## Co2BaAs2 [I4/mmm, #139], at 20 GPa
PBEsol results
ρ_calc: 8.479 g cm⁻³
⟨dNN⟩: 2.403 angstrom
⟨dNN⟩ (Co site, 4-fold coordination): 2.233 angstrom

## Ca3SO6 [P21/m]
rev-vdW-DF2 results
ρ_calc: 3.056 g cm⁻³
⟨dNN⟩: 1.866 angstrom
lattice constant a: 6.470 angstrom
b lattice parameter: 5.937 angstrom
unit-cell edge length c: 7.158 angstrom
conventional unit cell angle β: 101.1 deg

## ZrSi4C3Ge2 [R3m, #160]
rev-vdW-DF2 results
ρ_calc: 4.452 g cm⁻³
⟨dNN⟩: 2.108 angstrom
lattice constant a: 3.073 angstrom
unit-cell edge length c: 52.67 angstrom
average distance from the Zr site to its first coordination shell: 2.202 angstrom

## ordered Si0.25Ge0.75 [P-4m2, #115]
PBEsol results
ρ_calc: 4.638 g cm⁻³
⟨dNN⟩: 2.418 angstrom
lattice constant a: 3.965 angstrom
unit-cell edge length c: 5.602 angstrom
⟨dNN⟩ (Si site, 4-fold coordination): 2.408 angstrom

## Zr2SrBaO6 [Pmm2, #25]
PBEsol results
ρ_calc: 5.789 g cm⁻³
⟨dNN⟩: 2.216 angstrom
lattice constant a: 4.161 angstrom
b lattice parameter: 8.315 angstrom
unit-cell edge length c: 4.174 angstrom
⟨dNN⟩ (Zr site, 6-fold coordination): 2.084 angstrom

## ordered InSb0.5As0.5 [P-4m2, #115]
PBEsol results
ρ_calc: 5.639 g cm⁻³
⟨dNN⟩: 2.703 angstrom
lattice constant a: 4.462 angstrom
unit-cell edge length c: 6.304 angstrom
shortest In–X distance (X any atom): 2.672 angstrom

## Hf2Pb3O7 [I4/mmm, #139]
PBEsol results
ρ_calc: 10.31 g cm⁻³
⟨dNN⟩: 2.176 angstrom
lattice constant a: 4.101 angstrom
unit-cell edge length c: 20.89 angstrom
⟨dNN⟩ (Hf site, 6-fold coordination): 2.058 angstrom

## HgAu5 [P3m1, #156]
PBE results
ρ_calc: 17.50 g cm⁻³
⟨dNN⟩: 2.923 angstrom
lattice constant a: 3.016 angstrom
unit-cell edge length c: 28.55 angstrom
⟨dNN⟩ (Au site, 12-fold coordination): 2.973 angstrom

## magnesite (MgCO3) [R-3c]
PBE results
ρ_calc: 2.905 g cm⁻³
⟨dNN⟩: 1.462 angstrom
lattice constant a: 4.686 angstrom
unit-cell edge length c: 15.21 angstrom
⟨dNN⟩ (Mg site, 6-fold coordination): 2.129 angstrom
observed: density 3.009 g/cm³ (calcite type, 298 K, X-ray density), a = 4.635, c = 15.034 Å (calcite type, 300 K, hexagonal setting, energy-dispersive powder XRD)

## Ta2O3Se [P3m1, #156]
PBE+D3(BJ) results
ρ_calc: 9.457 g cm⁻³
⟨dNN⟩: 2.178 angstrom
lattice constant a: 3.067 angstrom
unit-cell edge length c: 10.54 angstrom
⟨dNN⟩ (O site, 3-fold coordination): 2.105 angstrom

## BiLiPd2 [Fm-3m, #225]
PBEsol results
ρ_calc: 10.62 g cm⁻³
⟨dNN⟩: 2.793 angstrom
lattice constant a: 6.449 angstrom
⟨dNN⟩ (Li site, 8-fold coordination): 2.793 angstrom

## cubic barium titanate, -1.2% uniaxial strain along [110]
r2SCAN results
ρ_calc: 6.117 g cm⁻³
⟨dNN⟩: 2.151 angstrom
minimum first-shell distance around Ba: 2.790 angstrom
distance from barium to the furthest atom in its first coordination sphere: 2.829 angstrom
average strain perpendicular to the loading direction: 0.275 %
observed: unstrained BaTiO3 (cubic, Pm-3m): density 6.02 g/cm³

## Pd3CoSi4 [Pm, #6]
PBE results
ρ_calc: 7.183 g cm⁻³
⟨dNN⟩: 2.376 angstrom
lattice constant a: 5.539 angstrom
b lattice parameter: 3.359 angstrom
unit-cell edge length c: 6.096 angstrom
conventional unit cell angle β: 90.34 deg

## FeSi [F-43m]
PBE results
ρ_calc: 3.966 g cm⁻³
⟨dNN⟩: 2.252 angstrom
lattice constant a: 5.200 angstrom
shortest Fe–X distance (X any atom): 2.252 angstrom
observed: FeSi (P213): density 6.16 g/cm³ (X-ray)

## HfTaVC3 [P3m1, #156]
PBEsol results
ρ_calc: 11.62 g cm⁻³
⟨dNN⟩: 2.173 angstrom
lattice constant a: 3.124 angstrom
unit-cell edge length c: 7.543 angstrom
⟨dNN⟩ (Hf site, 6-fold coordination): 2.258 angstrom

## SeF4 [P212121]
PBE+D3(BJ) results
ρ_calc: 3.209 g cm⁻³
⟨dNN⟩: 1.795 angstrom
lattice constant a: 5.273 angstrom
b lattice parameter: 5.707 angstrom
unit-cell edge length c: 10.66 angstrom
⟨dNN⟩ (Se site, 5-fold coordination): 1.944 angstrom

## In2PSb [P3m1], P3m1 order with 12% unlike pairs
r2SCAN results
ρ_calc: 5.236 g cm⁻³
⟨dNN⟩: 2.662 angstrom
lattice constant a: 4.396 angstrom
unit-cell edge length c: 28.98 angstrom

## CaAgAs [P63/mmc]
r2SCAN results
ρ_calc: 5.522 g cm⁻³
⟨dNN⟩: 2.792 angstrom
lattice constant a: 4.459 angstrom
unit-cell edge length c: 7.783 angstrom
⟨dNN⟩ (Ca site, 12-fold coordination): 3.227 angstrom

## Pt3Zn3SiSn [Amm2, #38]
PBE results
ρ_calc: 12.02 g cm⁻³
⟨dNN⟩: 2.611 angstrom
lattice constant a: 4.229 angstrom
b lattice parameter: 7.313 angstrom
unit-cell edge length c: 8.294 angstrom
⟨dNN⟩ (Si site, 10-fold coordination): 2.750 angstrom

## PbMnCl6 [R3, #146]
rev-vdW-DF2 results
ρ_calc: 3.859 g cm⁻³
⟨dNN⟩: 2.351 angstrom
lattice constant a: 6.660 angstrom
unit-cell edge length c: 15.96 angstrom
⟨dNN⟩ (Pb site, 6-fold coordination): 2.902 angstrom

## VTaS2Se2 [P3m1, #156]
PBE+D3(BJ) results
ρ_calc: 6.582 g cm⁻³
⟨dNN⟩: 2.454 angstrom
lattice constant a: 3.300 angstrom
unit-cell edge length c: 12.14 angstrom
⟨dNN⟩ (V site, 6-fold coordination): 2.437 angstrom

## titanium orthosilicate [F-43m, #216]
PBE results
ρ_calc: 1.834 g cm⁻³
⟨dNN⟩: 1.669 angstrom
lattice constant a: 7.973 angstrom

## CaC6 [Pm-3m, #221]
r2SCAN results
ρ_calc: 2.962 g cm⁻³
⟨dNN⟩: 1.531 angstrom
lattice constant a: 3.976 angstrom
⟨dNN⟩ (C site, 5-fold coordination): 1.772 angstrom

## CdMg3S3Se [Amm2, #38]
PBE results
ρ_calc: 3.030 g cm⁻³
⟨dNN⟩: 2.502 angstrom
lattice constant a: 4.119 angstrom
b lattice parameter: 8.260 angstrom
unit-cell edge length c: 11.62 angstrom
⟨dNN⟩ (Mg site, 4-fold coordination): 2.503 angstrom

## Zn2CdMg2Se5 [Imm2, #44]
r2SCAN results
ρ_calc: 4.509 g cm⁻³
⟨dNN⟩: 2.526 angstrom
lattice constant a: 4.137 angstrom
b lattice parameter: 4.140 angstrom
unit-cell edge length c: 29.53 angstrom
⟨dNN⟩ (Se site, 4-fold coordination): 2.543 angstrom

## LuMg2 [P6_3/mmc, #194]
PBEsol results
ρ_calc: 5.018 g cm⁻³
⟨dNN⟩: 3.219 angstrom
lattice constant a: 3.264 angstrom
unit-cell edge length c: 16.04 angstrom
⟨dNN⟩ (Lu site, 12-fold coordination): 3.286 angstrom

## Zr3Ta3Sb2 [Pmm2, #25]
PBE results
ρ_calc: 10.88 g cm⁻³
⟨dNN⟩: 2.761 angstrom
lattice constant a: 5.386 angstrom
b lattice parameter: 5.484 angstrom
unit-cell edge length c: 5.477 angstrom
⟨dNN⟩ (Zr site, 14-fold coordination): 3.174 angstrom

## Mo2Ta2Se5Te3 [P3m1, #156]
PBE+D3(BJ) results
ρ_calc: 8.389 g cm⁻³
⟨dNN⟩: 2.631 angstrom
lattice constant a: 3.408 angstrom
⟨dNN⟩ (Mo site, 6-fold coordination): 2.592 angstrom

## ordered GaP0.5As0.5 [P3m1, #156]
PBEsol results
ρ_calc: 4.775 g cm⁻³
⟨dNN⟩: 2.382 angstrom
lattice constant a: 3.909 angstrom
unit-cell edge length c: 6.448 angstrom
⟨dNN⟩ (Ga site, 4-fold coordination): 2.402 angstrom

## GdIrSi3 [I4mm]
PBEsol results
ρ_calc: 8.495 g cm⁻³
⟨dNN⟩: 2.483 angstrom
lattice constant a: 4.167 angstrom
unit-cell edge length c: 9.765 angstrom
⟨dNN⟩ (Gd site, 17-fold coordination): 3.208 angstrom

## SrGa2O4 [Cc]
PBEsol results
ρ_calc: 4.819 g cm⁻³
⟨dNN⟩: 1.927 angstrom
lattice constant a: 5.323 angstrom
b lattice parameter: 8.904 angstrom
unit-cell edge length c: 8.467 angstrom
conventional unit cell angle β: 91.36 deg

## AlRhIr [P3m1, #156]
PBEsol results
ρ_calc: 13.01 g cm⁻³
⟨dNN⟩: 2.541 angstrom
lattice constant a: 2.752 angstrom
unit-cell edge length c: 6.271 angstrom
⟨dNN⟩ (Ir site, 12-fold coordination): 2.714 angstrom